Calculated properties

[GGA-PBE] Pb3HfNb2O9 in P4/mmm: mean atomic volume = 13.9 Å³ per atom
[LDA] WSiC₂ in P3m1: mean atomic volume = 11.3 Å³ per atom
[PET-OMat-S (machine-learned potential)] TiFePd in Imma: mean atomic volume = 14.8 Å³ per atom
[MACE-MPA-0 (machine-learned potential)] tetragonal perovskite SrZrO₃: mean atomic volume = 14.4 Å³ per atom [observed: SrZrO3 (Pnma): volume = 13.79 Å³/atom (diffraction)]